First-principles data

WMo3S3Te5 (Pm), at 1 GPa by vdW-DF => volume 24.9 Å³/atom
NiAs-type SnPt (P6$_{3}$/mmc), ε_[0001] = -0.5%, uniaxial by DFT-PBEsol => volume 20.0 Å³/atom [lab value: unstrained SnPt (P63/mmc): volume = 19.91 Å³/atom (diffraction)]
V$_{2}$Nb$_{3}$CN$_{4}$ (Amm2), (010) plane strained biaxially by +3% by DFT (r2SCAN) => volume 10.5 Å³/atom
BiCs (P2$_{1}$/c) by DFT-PBE => volume 52.9 Å³/atom
B2 FeCo, ε_[110] = -3%, uniaxial by DFT-PBEsol => volume 11.0 Å³/atom [lab value: unstrained FeCo (Pm-3m): volume = 11.66 Å³/atom (diffraction)]
Zn$_{2}$MgO$_{3}$ (P3m1) by DFT-PBE => volume 12.3 Å³/atom
ZrTi$_{2}$MnO$_{6}$ (R3) by DFT-PBEsol (remark: doubtful) => volume 11.0 Å³/atom
TiVO4 (I-4m2), +0.75% biaxial strain in the (001) plane by DFT (LDA) => volume 10.7 Å³/atom